First-principles data

Li3Hg2In3SeS7 (P1); r2SCAN meta-GGA; bulk elastic modulus 43 GPa
ZrPtSi2 (Cmcm); MACE-MPA-0 (machine-learned potential); bulk elastic modulus 156 GPa
Ti4Ta4W3 (C2/m); MACE-MPA-0 (machine-learned potential); bulk elastic modulus 173 GPa
Nb3V8Ru (R3m); DFT (PBEsol); bulk elastic modulus 208 GPa
FeSi (Pm-3m); MACE-MPA-0 (machine-learned potential); bulk elastic modulus 348 GPa; vs measured: bulk modulus = 225 GPa (powder, experimental equation of state to 67 GPa)
Ba3Sr3Bi2SbCl3 (Cm); HISS; bulk elastic modulus 13 GPa
TiAlBr5Cl (P1); MACE-MPA-0 (machine-learned potential); bulk elastic modulus 26 GPa
BaSrZn4AlSn3 (I212121); PET-MAD-S 1.6 (machine-learned potential); bulk elastic modulus 51 GPa